Computed values

When Al₃Mo₂ (I4/mmm, tetragonal) is calculated with r²SCAN, the volumetric mass density is 5.937 g/cm^3, the mean nearest-neighbour (NN) spacing is 2.632 Å, the length of lattice vector a is 3.327 Å, the unit-cell edge length c is 13.79 Å and the average distance from the Mo site to its 8 nearest neighbors is 2.687 Å.

We ran r²SCAN on Co₇Ni₂Rh (P3m1, trigonal) and found that its average DOS within approximately ±0.2 eV of the Fermi level is 0.768 states/eV per atom, its DOS spin polarization near EF is -60.74 % and its maximum site-projected spin moment is 1.972 μ_B.

When Sr2MgH6 (P-3m1) is calculated with PBEsol, the elastic constant C33 is 97.95 GPa, the elastic constant C44 is 43.02 GPa, the ν_VRH is 0.172, the aggregate compressional wave velocity VP is 5.631 km/s, the polycrystalline shear wave velocity is 3.545 km/s and the ΘD (elastic) is 511.8 K.

We ran r2SCAN+D3(BJ) on CdGeTeO6 (P-31m) (-1% biaxial strain in the (0001) plane) and found that its length of lattice vector a is 5.111 Å, its unit-cell edge length c is 9.743 Å, its volumetric mass density is 6.158 g/cm^3, its mean nearest-neighbour (NN) spacing is 1.944 Å, its min. Ge–1NN distance is 1.902 Å and its longest Ge bond length in the first coordination shell is 1.902 Å.

We ran PBEsol on Cd₃MnS₃Se (Amm2, orthorhombic) and found that its cell volume per atom is 24.6 Å^3/atom.

When Cd₃HgS₄ (R3m, rhombohedral) is calculated with r²SCAN, the cell volume per atom is 25.6 Å^3/atom.

When BaCl₄Sn (P4/mmm, tetragonal) is calculated with LDA, the elastic constant C13 is 36.30 GPa, the elastic constant C33 is 79.34 GPa, the elastic constant C44 is 8.71 GPa, the ν_VRH is 0.378, the aggregate compressional wave velocity VP is 4.109 km/s and the polycrystalline shear wave velocity is 1.820 km/s.

We ran SevenNet-l3i5 (machine-learned potential) on AlNi₂Ta (P4/mmm, tetragonal) and found that its elastic constant C44 is 67.41 GPa, its ν_VRH is 0.387, its aggregate compressional wave velocity VP is 4.831 km/s, its polycrystalline shear wave velocity is 2.072 km/s and its ΘD (elastic) is 294.9 K. When AlNi2Ta (Fm-3m) is measured, the Debye temperature is 299 K (calorimetric, low-temperature specific heat).

When Co5Pd4 (I4/mmm) is calculated with PBEsol, the magnetization M is 1.14 μB/atom.

We ran PBEsol on zinc-blende mercury telluride ((110) in-plane biaxial strain of -3%) and found that its cell volume per atom is 33.5 Å^3/atom. Experiment gives unstrained HgTe (F-43m) a volume of 33.85 Å³/atom (diffraction).

When C₁₀H₅ClF₂N₂OS (P1̄, triclinic) is calculated with rVV10 (remark: doubtful), the electron effective mass m* is 3.59 m₀.

When BNH2 (P43212) (at 1.5 GPa) is calculated with rVV10, the cell volume per atom is 8.3 Å^3/atom. In the lab, BNH2 (P43212) at ambient pressure shows a volume of 10.14 Å³/atom (diffraction).